First-principles data

Calculations on gallium at the silicon position (site 2 of 4) in Si6C5Ge (space group Pmm2, no. 25) (dopant: Ga, 8.33%) with DFT-r2SCAN yield a lattice parameter a of 3.137 Å, a cell length b of 9.779 Å, a c of 4.606 Å, an average nearest-neighbor distance at the 3-coordinate dopant site of 1.993 Å and a volume change per atom of 1.260 %.

With DFT-PBE, we obtain for Na2CO3 (space group P-1) a lattice parameter a of 5.215 Å, a cell length b of 5.215 Å and a c of 6.144 Å.

Calculations on nitrogen at the carbon position (next to 1 Hf and 3 Si) in HfSiC2 (space group P3m1, no. 156) (substitution level 1/18) with DFT-r2SCAN yield a lattice parameter a of 3.340 Å, a c of 5.410 Å, an average nearest-neighbor distance at the 4-coordinate dopant site of 2.077 Å and a volume change per atom of -0.348 %.

With DFT-r2SCAN, we obtain for TaSi2C3 (space group P3m1, no. 156) a lattice parameter a of 3.172 Å and a c of 16.00 Å.

With DFT-PBEsol, we obtain for GaAl2 (space group C2/m) a lattice parameter a of 14.74 Å, a cell length b of 2.936 Å and a c of 4.845 Å.

In experiments on LaTaO4 (Cmc21), a = 3.946, b = 14.706, c = 5.664 Å (diffraction, on the paper's own axes). With DFT-PBE, we obtain for orthorhombic LaTaO4 a lattice parameter a of 3.974 Å, a cell length b of 14.96 Å and a c of 5.668 Å.

With DFT-PBEsol, we obtain for Sn substituting for Ga (next to 1 As, 1 P and 2 Sb) in Ga2Al4As2PSb3 (space group Pm) (1 in 4) a lattice parameter a of 7.268 Å, a cell length b of 4.194 Å, a c of 10.20 Å, an average nearest-neighbor distance at the 4-coordinate dopant site of 2.713 Å and a volume change per atom of 2.399 %.

With DFT-PBEsol, we obtain for WTiO4 (space group P21/c, no. 14) a lattice parameter a of 5.558 Å, a cell length b of 4.752 Å, a c of 5.572 Å, a D_calc of 7.574 g/cm³, an average nearest-neighbour interatomic distance of 1.970 Å and a lattice angle β of the conventional cell of 118.2 degrees.

As measured, Co (Fm-3m) has a = 3.537 Å (alpha, fcc). Calculations on fcc Co with DFT-PBEsol yield a lattice parameter a of 3.462 Å.

Calculations on TiSiC2 (space group R3m) with DFT-PBEsol yield a lattice parameter a of 3.173 Å, a c of 16.00 Å, a D_calc of 3.568 g/cm³, an average nearest-neighbour interatomic distance of 1.930 Å and a minimum nearest-neighbour distance of 1.903 Å.

Calculations on AlP (space group Imm2, no. 44) ((110) biaxial strain, ε_∥ = -1%) with DFT-PBEsol yield a lattice parameter a of 3.830 Å, a cell length b of 3.891 Å and a c of 5.416 Å.

Calculations on carbon at the nitrogen position in willemite-II Si3N4 (space group I-43d, no. 220) (substitution level 1/16) with DFT-PBE yield a lattice parameter a of 6.515 Å, an average nearest-neighbor distance at the 3-coordinate dopant site of 1.831 Å and a volume change per atom of 1.213 %.